tetragonal ordered Zr₀.₆Hf₀.₄Se₂ [I4/mmm], at a pressure of 1.5 GPa
functional: DFT (PBE)
lattice parameter a: 4.629 Å
length of lattice vector c: 32.72 Å
ρ: 6.729 g/cm3
mean distance to the closest neighbouring atom: 2.829 Å
Se-site bond length averaged over the 4 nearest neighbours: 2.834 Å

tetragonal SBT [I4/mmm], at a pressure of 4 GPa
functional: r2SCAN meta-GGA
lattice parameter a: 3.892 Å
length of lattice vector c: 24.22 Å
ρ: 9.156 g/cm3
mean distance to the closest neighbouring atom: 2.095 Å
lab value: SrBi2Ta2O9 (orthorhombic layered perovskite, Cmc21) at ambient pressure: density 8.785 g/cm³ (theoretical density from lattice constants); SrBi2Ta2O9 (I4/mmm) at ambient pressure: a = 3.927, c = 25.142 Å (diffraction)

monoclinic HfSnS₄ [P2/m], (100) plane strained biaxially by +3%
functional: PBE+D3(BJ)
lattice parameter a: 5.639 Å
lattice parameter b: 3.733 Å
length of lattice vector c: 6.549 Å
ρ: 5.127 g/cm3
mean distance to the closest neighbouring atom: 2.573 Å
shortest bond length from S to its first coordination sphere: 2.559 Å

InAl2As2P [P3m1]
functional: DFT (PBEsol)
lattice parameter a: 4.047 Å
length of lattice vector c: 20.03 Å
ρ: 4.087 g/cm3
mean distance to the closest neighbouring atom: 2.457 Å

tetragonal Ag₂CuGa [P4/mmm], at a pressure of 16 GPa
functional: DFT (PBEsol)
lattice parameter a: 3.817 Å
ρ: 10.70 g/cm3
mean distance to the closest neighbouring atom: 2.664 Å
Ga-site bond length averaged over the 12 nearest neighbours: 2.676 Å

CuSiO3 [Pmn21], at 1.5 GPa
functional: PBE+D3(BJ)
lattice parameter a: 2.841 Å
lattice parameter b: 4.319 Å
length of lattice vector c: 9.520 Å
ρ: 3.971 g/cm3
mean distance to the closest neighbouring atom: 1.664 Å
shortest bond length from Cu to its first coordination sphere: 1.802 Å

rhombohedral ScTiC₂ [R3̄m]
functional: DFT (PBEsol)
lattice parameter a: 3.136 Å
length of lattice vector c: 15.57 Å
ρ: 4.387 g/cm3
mean distance to the closest neighbouring atom: 2.198 Å

KIr4O8 [I4/m], -2% biaxial strain in the (001) plane
functional: DFT (PBE)
lattice parameter a: 9.880 Å
length of lattice vector c: 3.238 Å
ρ: 9.834 g/cm3
mean distance to the closest neighbouring atom: 2.061 Å
shortest bond length from Ir to its first coordination sphere: 1.955 Å
largest Ir–ligand distance in the first coordination shell: 2.080 Å
lab value: unstrained KIr4O8 (I4/m): a = 10.049, c = 3.15 Å (110 K, diffraction)

GdPtHgMg [F-43m], at 3 GPa
functional: DFT (PBE)
lattice parameter a: 6.920 Å
ρ: 11.57 g/cm3
mean distance to the closest neighbouring atom: 2.997 Å
shortest bond length from Gd to its first coordination sphere: 2.997 Å
largest Gd–ligand distance in the first coordination shell: 2.997 Å
change in cell volume: -3.375 %

trigonal InBSb₂ [P3m1]
functional: DFT (PBEsol)
lattice parameter a: 4.043 Å
length of lattice vector c: 7.150 Å
ρ: 6.056 g/cm3
mean distance to the closest neighbouring atom: 2.429 Å

rhombohedral Sr₃LaFeO₆ [R3̄c]
functional: PBE+U
lattice parameter a: 9.925 Å
length of lattice vector c: 11.88 Å

SbSeI [Pnma]
functional: PBE+D3(BJ)
lattice parameter a: 8.628 Å
lattice parameter b: 4.110 Å
length of lattice vector c: 10.39 Å
ρ: 5.907 g/cm3
mean distance to the closest neighbouring atom: 2.819 Å
shortest bond length from I to its first coordination sphere: 3.153 Å
lab value: a = 8.708, b = 4.131, c = 10.422 Å (on the paper's own axes), density 5.8 g/cm³ (single crystal)